DFT results

Task: estimate the r²SCAN result for Cu$_{2}$Sc$_{2}$Ba$_{3}$O$_{5}$S$_{2}$ [I4/mmm] (-1.5% [001] uniaxial strain) (remark: without LO-TO splitting).
Answer: highest Γ-point phonon frequency 726 cm⁻¹

Q: What does HSE06 give for TaGe [I4$_{1}$md] (keeping the TaP lattice) (remark: without LO-TO splitting)?
A: The highest Γ-point phonon frequency is 321 cm⁻¹.

Task: estimate the PET-OMat-S (machine-learned potential) result for Ga$_{6}$ZnAg [P4/mmm] (keeping the MgZnGa$_{6}$ lattice) (remark: without LO-TO splitting).
Answer: highest Γ-point phonon frequency 127 cm⁻¹

Q: What does PBEsol give for AlVNb$_{6}$ [Pm$\bar{3}$] (remark: without LO-TO splitting)?
A: The highest Γ-point phonon frequency is 309 cm⁻¹.

Task: estimate the PBEsol result for PbAu$_{2}$BaTe$_{4}$ [I222] (keeping the BaAu$_{2}$GeTe$_{4}$ lattice) (remark: doubtful: it relaxed to a cell whose proportions differ from the given one's by over 8%; without LO-TO splitting).
Answer: highest Γ-point phonon frequency 160 cm⁻¹

Q: What does MEAM (force field) give for beta-MnNi (+1.6% [110] uniaxial strain) (remark: without LO-TO splitting)?
A: The highest Γ-point phonon frequency is 321 cm⁻¹.

Q: What does r²SCAN give for chalcopyrite AgAlS2 [I-42d] (remark: without LO-TO splitting)?
A: The highest Γ-point phonon frequency is 441 cm⁻¹.

Task: estimate the PET-OMAD-S+D3(BJ) (machine-learned potential) result for Sn3S5Se [P31m] (+1.5% biaxial strain in the (0001) plane, other dimensions held) (remark: without LO-TO splitting).
Answer: highest Γ-point phonon frequency 315 cm⁻¹

Task: estimate the HSE06 result for Si$_{3}$GeSn$_{2}$ [P3m1] (remark: without LO-TO splitting).
Answer: highest Γ-point phonon frequency 468 cm⁻¹

Task: estimate the MACE-MPA-0 (machine-learned potential) result for 2H delafossite AlCuO$_{2}$ (ε$_{biax}$ = +1.6% in the (10$\bar{1}$0) plane) (remark: without LO-TO splitting).
Answer: highest Γ-point phonon frequency 718 cm⁻¹
In the lab, unstrained AlCuO2 (delafossite, R-3m) shows a highest zone-centre phonon of 767 cm⁻¹ (powder, Raman spectroscopy).

Q: What does PET-MAD-S 1.6+D3(BJ) (machine-learned potential) give for C$_{2}$HgN$_{2}$S$_{2}$ [P2$_{1}$/c] (keeping the C$_{2}$HgN$_{2}$Se$_{2}$ lattice) (remark: without LO-TO splitting)?
A: The highest Γ-point phonon frequency is 2105 cm⁻¹.
As measured, unstrained C2HgN2S2 (C2/m) has a highest zone-centre phonon of 2112 cm⁻¹ (Raman spectroscopy).

Task: estimate the PBEsol result for NaTlAg2Te2 [P-3m1] (remark: without LO-TO splitting).
Answer: highest Γ-point phonon frequency 149 cm⁻¹

Q: What does LDA give for Na2HgS2 [I4/mmm] (remark: without LO-TO splitting)?
A: The highest Γ-point phonon frequency is 389 cm⁻¹.

Q: What does HISS give for γ-TiAl [P4/mmm] (-3% uniaxial strain along [001], other dimensions held) (remark: without LO-TO splitting)?
A: The highest Γ-point phonon frequency is 334 cm⁻¹.

Q: What does PBEsol give for SnMg$_{2}$SiN$_{4}$ [I$\bar{4}$2m] (at 5 GPa) (remark: without LO-TO splitting)?
A: The highest Γ-point phonon frequency is 807 cm⁻¹.

Task: estimate the PET-OMAD-S (machine-learned potential) result for In$_{2}$BP$_{3}$ [I$\bar{4}$m2] (remark: without LO-TO splitting).
Answer: highest Γ-point phonon frequency 597 cm⁻¹